Simulation summary

tetragonal La₂O₂Te (I4/mmm, #139); rev-vdW-DF2; volume: 22 Å3/atom [measured: volume = 22.26 Å³/atom (diffraction)]
cubic EuOs₄Sb₁₂ (Im3̄, #204); revPBE+D3; volume: 23 Å3/atom
zinc-blende HgSe (F-43m); LAK; volume: 31 Å3/atom [measured: volume = 28.07 Å³/atom (diffraction)]
B2 LaMg; SCAN; volume: 31 Å3/atom [measured: volume = 31.17 Å³/atom (diffraction)]
tetragonal TbB₄ (P4/mbm, #127); vdW-DF3-opt2; volume: 10 Å3/atom [measured: volume = 10.25 Å³/atom (diffraction)]
monoclinic Na₂In₂GeSe₆ (Cc, #9); MS2; volume: 29 Å3/atom [measured: volume = 28.33 Å³/atom (293 K, diffraction)]
Ca2MgSi2O7 (P-421m); DFT (LDA); volume: 12 Å3/atom [measured: volume = 12.93 Å³/atom (diffraction)]
α-SnO; DFT-PBE; volume: 19 Å3/atom [measured: volume = 18.13 Å³/atom (296 K, diffraction)]